DFT results

crystal & space group & system & functional & computed min. direct gap [eV] & experiment \\
\hline
Sn2GeSeTe2 & P3m1, #156 & (11-20) surface plane, d_slab = 4.3 Å & DFT (PBE) & 1.047 & - \\
ordered In0.5Ga0.5N & Cm, #8 & (010) surface plane, d_slab = 6.7 Å & r²SCAN+D3(BJ)-ATM & 1.217 & In0.5Ga0.5N (alloy, wurtzite, P63mc): band gap 1.75 eV (film, 295 K, optical absorption) \\
Janus PtSSe & P3m1, #156 & two-dimensional (2D) nanosheet, 1-layer-thick film & DFT-LDA & 1.597 & - \\
SrZnPF & - & slab cut parallel to the (100) plane, approximately 8 Å thick & HSE06@PBE & 2.003 & - \\
MgSn5O6 & Cm, #8 & - & HSE03 & 1.722 & - \\
ordered W0.5Mo0.5S2 & Pmma, #51 & two-dimensional (2D) nanosheet, 2-layer & PBE+D3(BJ) & 1.641 & bulk W0.5Mo0.5S2 (alloy, P63/mmc): smallest direct gap 1.85 eV (photoluminescence) \\
4H-SnS2 & P63mc & sheet, 4 layers & HSE06 hybrid DFT & 2.477 & bulk SnS2 (CdI2 type (C6), P-3m1): smallest direct gap 2.88 eV (direct transition, optical absorption) \\
KSbS2 & C2/c & (001) surface, 8.9 Å film & HSE06@PBE & 2.168 & bulk KSbS2 (C2/c): band gap 1.67 eV (polycrystal, 300 K, database entry flagged as not calculated) \\